Simulation summary

Formula, Space group, Case, measured, Functional, Remark, Result
La2AsSe, C2/c, -, -, HSE06, -, D(E) averaged from about 0.4 eV below to about 0.4 eV above E_F 0.335 states/eV per atom
Al2NP, Pmma, -, -, rev-vdW-DF2, "doubtful: the cells may differ in a second way, such as a distortion that only some of them made, so their differences needn't come from the stated change", calculated energy gap 0.3 eV
TiV3S5Te3, P3m1, -, -, r2SCAN+D3(BJ), -, crystallographic density D_x 4.966 g/cc; mean nearest-neighbor separation 2.464 Å; a-axis lattice constant 3.364 Å; cell parameter along the c axis 25.38 Å; average Ti-site bond length (3 nearest neighbors) 2.379 Å
CsCl-type SrTe, Pm-3m, at 3 GPa, -, r2SCAN, -, CBM effective mass 0.37 m_0
ordered Cd0.75Zn0.25S0.5Te0.5, R3m, -, -, optB88-vdW, -, cell volume per atom 30 Å³ per atom
Co3Pd2Fe3, P3m1, with the lattice vectors of Co3Pd2Ge3, -, r2SCAN+rVV10, -, D(E) averaged from about 0.2 eV below to about 0.2 eV above E_F 0.688 states/eV per atom; spin polarization ratio near the Fermi energy -60.03 %; largest local magnetic moment (spin contribution) 3.196 μB; m_L (most magnetic element) 0.051 μB
MgCdSe2, Amm2, "+1% biaxial strain in the (100) plane, other dimensions held", -, DD-r2SCANH, -, photon energy at which the absorption coefficient reaches 10 μm⁻¹ 3.960 eV; reflectance R at λ = 589 nm 14.63 %; optical constant n at 589 nm 2.239; optical constant k at λ = 589 nm 0.000; optical constant n at 193 nm 2.633; optical constant k at λ = 193 nm 1.151
Zr2AgNiCu2In2, P-4m2, -, -, r2SCAN, -, cell volume per atom 17 Å³ per atom
Mg2Sc3MnS8, R-3m, -, -, HSE06, -, calculated energy gap 0.0 eV
α-CV2, -, at 10 GPa, CV2 (Pbcn) at ambient pressure: volume = 10.99 Å³/atom (diffraction), PBEsol, -, cell volume per atom 10 Å³ per atom
ordered Ga0.4Al0.6As0.2Sb0.8, Cm, uniaxial strain ε = -2% along [010], -, HSE06, -, cell volume per atom 28 Å³ per atom
Ru6Co, R-3m, at 1.5 GPa, -, PBEsol+DMFT, -, calculated energy gap 0.0 eV
Cu3InO6, Cmmm, -, -, PBEsol, -, cell volume per atom 10 Å³ per atom
Sc4PdNi3, R-3m, -, -, SOGGA, -, D(E) averaged from about 0.2 eV below to about 0.2 eV above E_F 0.676 states/eV per atom
BaLaPd2P2, P-3m1, -1.2% biaxial strain in the (0001) plane, -, PBEsol, -, D(E) averaged from about 0.2 eV below to about 0.2 eV above E_F 0.263 states/eV per atom; total energy per atom referenced to zero strain 4.467 meV atom⁻¹; average in-plane stress (tensile positive) -2.701 GPa
AgNi2IO6, R3, "(0001) biaxial strain, ε = +2%", -, PET-OMat-S (machine-learned potential), not the ground state, cell volume per atom 12 Å³ per atom
C6H10N2O4, Ibam, -, -, HSE06+D3(BJ), -, calculated minimum vertical band gap 2.509 eV
Mn2MoN, R-3m, -, -, LDA, not the ground state; doubtful: it includes the strain energy of another functional's geometry, total energy with respect to the P-6m2 structure 121.6 meV atom⁻¹
FeCo4Mn, P6/mmm, -, -, rVV10, without LO-TO splitting, highest phonon wavenumber at q = 0 (without LO–TO splitting) 317 1/cm
Sc3InO6, R3, with the lattice vectors of Sc3VO6, -, GW (G0W0@r2SCAN), -, calculated energy gap 6.2 eV
CBrN, Pmmn, at 1.5 GPa, -, HSE06+D3, without LO-TO splitting, highest phonon wavenumber at q = 0 (without LO–TO splitting) 2337 1/cm
Hf6CoSe2, P-62m, uniaxial strain ε = +2.4% along [1-100], -, rVV10, -, cell volume per atom 19 Å³ per atom
manganese selenide (MnSe), P63/mmc, -, "MnSe (cubic, Fm-3m): Debye temperature = 360 K", PET-OMat-S (machine-learned potential), not the ground state, single-crystal elastic constant C44 25.64 GPa; Poisson's ratio ν_H in the Hill approximation 0.115; polycrystalline longitudinal elastic wave velocity v_l 3.314 km/s; polycrystalline shear wave velocity 2.185 km/s; Debye temperature derived from elastic moduli 266.4 K
C8H10, P21/c, at 1 GPa, -, DSH, -, calculated minimum vertical band gap 6.833 eV